Calculated properties

compound	symmetry	case	theory	remark	result	experiment
Ba$_{2}$SrInO	P4/mmm, #123	-	MS2	-	average DOS within approximately ±0.2 eV of the Fermi level 0.718 states/eV per atom	-
ZrVGe	P4/nmm	-	PBEsol+DMFT	-	maximum PM-phase persistent d-shell moment 0.166 μ_B; largest equal-time local magnetic moment of any d shell 1.858 μ_B; quasi-particle mass in units of the bare band mass 1.207	-
YScNi$_{2}$Al$_{4}$	Amm2, #38	-	r²SCAN-L	doubtful: it includes the strain energy of another functional's geometry	formation energy per atom -0.66 eV per atom	-
Co$_{2}$AgAl	P3m1, #156	uniaxial strain ∥ [1-100]: +2%	r2SCAN	-	V/N 13.5 Å^3/atom	-
Ba2AlNbO6	P4/mmm	-	PBEsol	-	Hill shear modulus 110.8 GPa; VRH-averaged elastic modulus E 272.8 GPa; Voigt-Reuss-Hill Poisson ratio ν$_{VRH}$ 0.231; longitudinal wave velocity of the polycrystalline aggregate 7.020 km/s; polycrystalline shear wave velocity 4.151 km/s	-
Cs$_{2}$RbTlPd$_{2}$S$_{4}$	Cm, #8	shear strain of +2.25% between the [001] and [010] directions	HSE06	-	theoretical energy gap 2.20 eV	-
Mg$_{3}$CuNi$_{2}$In$_{3}$	P-62m, #189	-	r2SCAN	-	ρ 6.511 g/cm³; avg. NN distance r$_{NN}$ 2.695 angstrom; lattice parameter a 7.430 angstrom; lattice constant c 3.192 angstrom; mean bond length between the Cu site and its 11 nearest neighbours 2.780 angstrom	-
BaReF$_{6}$	R-3, #148	-	LDA+SOC	-	maximum site-projected spin moment 2.273 μ_B; largest orbital moment magnitude on any atom 0.186 μ_B	-
Sb$_{4}$GaNAs$_{4}$	I-4, #82	-	r2SCAN	-	formation energy per atom 0.23 eV per atom	-
Ag$_{2}$GaAlO$_{4}$	P-3m1, #164	-	r2SCAN	-	V/N 11.5 Å^3/atom	-
Ta4SiC2Sb	P-6m2	-	HSE06	-	average DOS within approximately ±0.2 eV of the Fermi level 0.314 states/eV per atom	-
W2AgRh	Pmm2	on the lattice of W2IrRh	r²SCAN+SOC	-	average DOS within approximately ±0.2 eV of the Fermi level 0.603 states/eV per atom; avg. Fermi velocity v$_{F}$ 4.247 10⁵ m/s	-
Ge$_{2}$AsP	I4$_{1}$md, #109	-	PBEsol	-	theoretical energy gap 0.00 eV	-
In$_{4}$SSe	C2/m, #12	-	PET-OMAD-S (machine-learned potential)	without LO-TO splitting	ω$_{max}$(Γ) 166 cm⁻¹	-
PbLu$_{2}$O$_{4}$	Cmcm, #63	-	r2SCAN	-	harmonic average of the effective mass of holes over crystal directions 0.964 m_e; ω$_{max}$(Γ) of the simulation cell 553.2 cm⁻¹	-
B$_{7}$N$_{4}$P$_{3}$	I-4m2, #119	-	PBEsol	-	Debye characteristic temperature from elastic data 1355 K	-
LaCo$_{2}$B$_{2}$	Fddd, #70	cell parameters taken from YCo$_{2}$B$_{2}$	HSE12s	-	theoretical energy gap 0.00 eV	unstrained LaCo2B2 (I4/mmm): band gap 0 eV (metallic, no gap)
V$_{4}$AlMo$_{3}$	Fmmm, #69	-	PBEsol	-	V/N 14.0 Å^3/atom	-
Mg$_{2}$Zn$_{3}$S$_{4}$Te	R3m, #160	biaxially strained by +1.5% in the (0001) plane	HSE06	-	theoretical energy gap 1.23 eV	-
RbBaSb	P6$_{3}$/mmc, #194	-	LDA	-	bulk modulus K 26 GPa	-
Ag$_{2}$AsPN$_{4}$	I-4, #82	-	r2SCAN	doubtful	harmonic average of the effective mass of holes over crystal directions 1.482 m_e	-
NaK$_{3}$ZrSe$_{4}$	P-43m, #215	cell parameters taken from NaAg$_{3}$ZrSe$_{4}$	HLE16	-	ε$_{∞}$ (isotropic average) 3.509; directionally averaged long-wavelength refractive index 1.873; signed birefringence (n$_{ε}$ − n$_{ω}$) 0.000	-
Ti$_{6}$O	Cmmm, #65	-	HSE06	-	V/N 14.8 Å^3/atom	Ti6O (P-31m): volume 15.43 Å³/atom (diffraction)
Be4CdZn3S8	P3m1	-	PBEsol0	-	theoretical energy gap 3.87 eV	-
ScAlIn	F-43m	-	HSE12s	-	lowest Γ-point phonon frequency excluding acoustic modes (imaginary reported as negative) 168.2 cm⁻¹	-
Mg$_{2}$Hf$_{2}$GeO$_{8}$	C2, #5	-	AM05	-	theoretical energy gap 3.55 eV	-
PbSiN$_{2}$	I-42d, #122	-	B3PW91	-	theoretical E$_{g}$^dir 1.953 eV	-
AgBS$_{2}$	C2/c, #15	biaxially strained by -2% in the (001) plane	rVV10	-	V/N 19.4 Å^3/atom	-
CsPSSe2	Immm	-	LDA	-	V/N 28.7 Å^3/atom	-
CdZn3O4	P-4m2	-	AK13	-	conduction-band effective mass 0.24 m_e	-
GaAl$_{3}$N$_{4}$	C2/m, #12	biaxially strained by -1% in the (001) plane	WC	-	theoretical E$_{g}$^dir 3.724 eV	Al0.75Ga0.25N (alloy, wurtzite, P63mc): band gap 5.25 eV (film, 300 K, deep-UV photoluminescence)
A15 Ta$_{3}$Au	-	+1% biaxial strain parallel to (001), zero out-of-plane strain	MACE-MPA-0 (machine-learned potential)	-	lowest Γ-point phonon frequency excluding acoustic modes (imaginary reported as negative) 52.92 cm⁻¹	-